{"compound": "GdTi0.25Cr0.75O3", "space_group": "Pnma", "system": "random alloy", "method": "r²SCAN+U", "volume per atom [Å³ per atom]": 11.4}
{"compound": "La5Ti5O17", "space_group": "Pnnm", "method": "r2SCAN", "volume per atom [Å³ per atom]": 12.6, "measured": "La5Ti5O17 (P21/c): volume = 12.55 Å³/atom (293 K, diffraction)"}
{"compound": "barium pernitride", "space_group": "C2/c", "method": "r2SCAN", "volume per atom [Å³ per atom]": 18.6, "measured": "volume = 18.39 Å³/atom (295 K, diffraction)"}
{"compound": "Sc4GeS2", "space_group": "Cmcm", "method": "r2SCAN", "volume per atom [Å³ per atom]": 19.4}
{"compound": "Pb0.75Ni0.25S", "space_group": "Fm-3m", "system": "random alloy", "method": "r²SCAN+rVV10", "remark": "The cell didn't keep the structure that is given, since its atoms lie 0.40 Å (rms) from their sites, so its values are those of a distorted form", "volume per atom [Å³ per atom]": 23.9}
{"compound": "LiNiCl4", "space_group": "P-1", "method": "r²SCAN+U+rVV10", "volume per atom [Å³ per atom]": 19.7}
{"compound": "skutterudite LaRu4As12", "method": "r2SCAN", "volume per atom [Å³ per atom]": 18.4}
{"compound": "Ba3FeO5", "space_group": "Pnma", "method": "r²SCAN+U", "volume per atom [Å³ per atom]": 17.6}
{"compound": "2H-gallium(III) phosphide", "method": "r2SCAN", "volume per atom [Å³ per atom]": 20.3, "measured": "GaP (F-43m): volume = 20.24 Å³/atom (diffraction)"}
{"compound": "Bi8Se3", "space_group": "R-3m", "method": "r²SCAN+rVV10", "volume per atom [Å³ per atom]": 32.3}
{"compound": "ScV0.5As0.5O4", "space_group": "I4_1/amd", "system": "random alloy", "method": "r2SCAN", "volume per atom [Å³ per atom]": 11.6}
{"compound": "KMgSb", "space_group": "P4/nmm", "method": "r²SCAN+rVV10", "volume per atom [Å³ per atom]": 31.4, "measured": "volume = 31.65 Å³/atom (diffraction)"}